| crystal | space group | system | measured | functional | remark | computed bandgap [eV] |
|---|---|---|---|---|---|---|
| Fe3B | I-42m | +1.5% biaxial strain in the (001) plane | - | HISS | - | 0.00 |
| monoclinic barium copper cadmium sulfide (Ba2Cu2Cd2S5) | C2/m, no. 12 | - | band gap 2.21 eV (UV-vis diffuse reflectance) | DD-RSH-CAM | - | 2.72 |
| orthorhombic LaZn2In intermetallic | Cmcm, no. 63 | - | - | PBEsol | - | 0.00 |
| monoclinic InSb3S2Se2Te2 | Cm, no. 8 | - | - | HSE06+D3(BJ) | - | 0.41 |
| V6MnCo | Cmmm | at 7.5 GPa | - | r2SCAN | - | 0.00 |
| orthorhombic ordered Ge0.2Si0.8 | Imm2, no. 44 | - | Ge0.2Si0.8 (alloy, amorphous): optical gap 1.62 eV (film, hydrogenated (a-Si1-xGex:H), glow discharge) | HSE06 | - | 1.04 |
| orthorhombic scandium indium aluminum nitride (ScIn3AlN5) | Imm2, no. 44 | +3% biaxial strain in (001), no Poisson relaxation | - | r2SCAN | - | 0.73 |
| TiCo | P4/mmm | on the lattice of TiIr | unstrained TiCo (Pm-3m): band gap 0 eV (a metal, no gap) | HSE06 | doubtful | 0.00 |
| cotunnite HfO2 | - | - | HfO2 (phase not stated): band gap 5.8 eV | HSE06 | - | 4.97 |
| monoclinic copper zinc silicide (Cu2ZnSi2) | C2/m, no. 12 | +2% biaxial strain in (001), no Poisson relaxation | - | HSE06 | - | 0.00 |
| alpha-Zn2V2O7 | - | - | - | r2SCAN | - | 2.80 |
| monoclinic C2F3N | P21/c, no. 14 | at p = 1.5 GPa | - | B3LYP+SOC | - | 8.82 |
| HfTi2O6 | C2/m | - | - | PBEsol | - | 2.86 |
| monoclinic Pd3In4 intermetallic | C2/m, no. 12 | lattice fixed to that of Au3In4 | - | PBEsol | - | 0.00 |
| orthorhombic FePtPd3Ir3 intermetallic | Pmm2, no. 25 | up-up-down magnetic order | - | PBEsol+SOC | - | 0.00 |
| double perovskite Sr2AlTaO6 | Fm-3m, no. 225 | - | - | DD-RSH-CAM | - | 6.38 |
| rhombohedral ordered Mg0.25Hg0.75S | R3m, no. 160 | +4.5% biaxial strain in (11-20), no Poisson relaxation | - | LDA | - | 0.00 |
| trigonal hafnium tantalum aluminum carbide (Hf3TaAl2C2) | P-3m1, no. 164 | ordering with P-3m1 symmetry, 0% of pairs unlike | - | r2SCAN | - | 0.00 |
| triclinic ordered SnS0.5Se1.5 | P-1, no. 2 | - | - | vdW-DF2 | - | 0.38 |
| cubic magnesium zinc cobalt sulfide (MgZnCo4S8) | F-43m, no. 216 | -3% biaxial strain in (111), no Poisson relaxation | - | GW (G0W0@r2SCAN) | doubtful: the k-points may have missed a band edge, or a crossing of bands | 1.42 |
| SrCuF6 | R-3m | - | - | PBEsol | - | 0.00 |
| tetragonal Ti5Co4Pt intermetallic | P4/mmm, no. 123 | - | - | optB88-vdW | - | 0.00 |
| trigonal Cu2Al3 intermetallic | P-3m1, no. 164 | +1.6% biaxial strain parallel to (10-10) | - | HSE06 | - | 0.00 |
| cubic SrBaHfVO6 | F-43m, no. 216 | spin-restricted | - | r2SCAN | - | 0.00 |
| Ti2TaIr | P4/mmm | - | - | SCAN | - | 0.00 |
| orthorhombic zinc copper gallium selenide (Zn2CuGaSe4) | Amm2, no. 38 | - | - | HSE06 | - | 0.19 |
| monoclinic Pd2GeO6 | C2/m, no. 12 | - | - | HSE06+D3(BJ) | - | 2.79 |
| orthorhombic SnF3Br | Pmmn, no. 59 | - | - | r2SCANh | - | 3.39 |
| Cu2HfTe3 | P21/m | - | - | HSE06+D3(BJ) | - | 0.31 |
| Si5C3 | P-4m2 | at 6 GPa | - | TPSS | - | 0.00 |
| SiO2 | P21/c | -2.25% biaxial strain in the (100) plane | unstrained SiO2 (amorphous, fused silica): band gap 9.0 eV (298 K) | PBEsol | - | 5.65 |
| monoclinic vanadium tungsten niobium sulfide (VWNbS6) | Cm, no. 8 | - | - | LDA | - | 0.00 |